{"formula": "lithium hexahydroxoplatinate(IV) (Li2Pt(OH)6)", "sg": "P-3", "xc": "r2SCAN+D4", "magnetic moment per atom [μB/atom]": 0.00}
{"formula": "K3Mn2O12Sb3", "sg": "P1", "xc": "r2SCAN+U", "magnetic moment per atom [μB/atom]": 0.00}
{"formula": "Sr2Au2Bi", "sg": "P4/mbm", "xc": "DFT-PBE", "magnetic moment per atom [μB/atom]": 0.00}
{"formula": "iron(II) chloride (FeCl2)", "sg": "I-42d", "xc": "r2SCAN+U", "magnetic moment per atom [μB/atom]": 0.00, "observed": "FeCl2 (R-3m): saturation moment per atom 1.467 μB (single crystal, in a saturating field, 4.2 K, saturation magnetisation above the metamagnetic transition)"}